DFT results

formula, symmetry, method, V/N [Å3/atom], measured
BaPdO3, P63mc, DFT-r2SCAN, 15.1, -
ZrAuZn2, Cmcm, DFT-PBEsol, 16.5, -
rosiaite (PbSb2O6), -, DFT-r2SCAN, 14.7, volume = 14.54 Å³/atom (diffraction)
TbPtSb, F-43m, r2SCAN-L, 24.4, -
Zr2TiNbN4, P4mm, MACE-MPA-0 (machine-learned potential), 11.4, -
SrLaAgZn, "Pm, No. 6", DFT-HSE06, 30.4, -
Ba2CaScTi2O9, "P-3m1, No. 164", DFT (LDA), 12.4, -
Zr6CuGaGe, "P-6, No. 174", DFT-PBEsol, 19.5, -
IrRhCoCu, P3m1, PET-OMat-S (machine-learned potential), 13.1, -
olivine Mg2GeO4, -, rigid-ion Morse (force field), 11.2, Mg2GeO4 (Fd-3m): volume = 10.01 Å³/atom (diffraction)
Ba4Sr4Ca5, "I4/m, No. 87", DFT-PBEsol, 49.7, -
Nb2SnO6, C2/c, MACE-MPA-0 (machine-learned potential), 13.7, volume = 12.87 Å³/atom (diffraction)
Ba2PdO3, Immm, DFT-r2SCAN, 17.5, volume = 17.39 Å³/atom (diffraction)
RbPO3, "P21/c, No. 14", r2SCAN+D3(BJ)-ATM, 16.3, volume = 16.50 Å³/atom (diffraction)
Zr2TaSi2, "P4/mbm, No. 127", DFT-PBEsol, 17.2, -
Sc4AgZn2Al, "R-3m, No. 166", DFT-r2SCAN, 19.1, -
Li2AgAsSe2S2, "Fmm2, No. 42", DFT-PBEsol, 21.8, -
Mg6Te5Se, "C2/m, No. 12", DFT-PBEsol, 24.8, -
BeNa2SnSe4, "I-42m, No. 121", PET-OMAD-S (machine-learned potential), 26.0, -
CaAgO2, "C2/m, No. 12", DFT-PBEsol, 13.2, -
Heusler ErAg2In, -, DFT-PBEsol, 20.5, volume = 20.37 Å³/atom (diffraction)
CaIrO4, "C2/c, No. 15", optPBE-vdW, 14.3, -
Gd2S3-type Y2O3, Pnma, DFT-HSE06, 12.7, Y2O3 (Ia-3): volume = 14.81 Å³/atom (diffraction)
TiIrSi, "P-6m2, No. 187", PET-MAD-S 1.6 (machine-learned potential), 14.4, -
ZnHg2SeTe2, "C2, No. 5", DFT-HSE06, 30.4, -
HfZr3Mo4Si4, Pm, DFT-r2SCAN, 16.8, -
Ag7Al3, "Pmm2, No. 25", DFT-PBEsol, 16.4, -
Sc2Fe3RuC2P2, "Cm, No. 8", DFT-r2SCAN, 12.1, -
Nb8Mn, "I4/mmm, No. 139", PET-OMat-S (machine-learned potential), 17.5, -
TiV5, P2/m, SOGGA, 13.5, -
BiBr3, "R-3, No. 148", DFT (LDA), 32.1, BiBr3 (C2/m): volume = 36.37 Å³/atom (diffraction)
Y4Al5Zn, "Amm2, No. 38", PET-MAD-S 1.6 (machine-learned potential), 22.5, -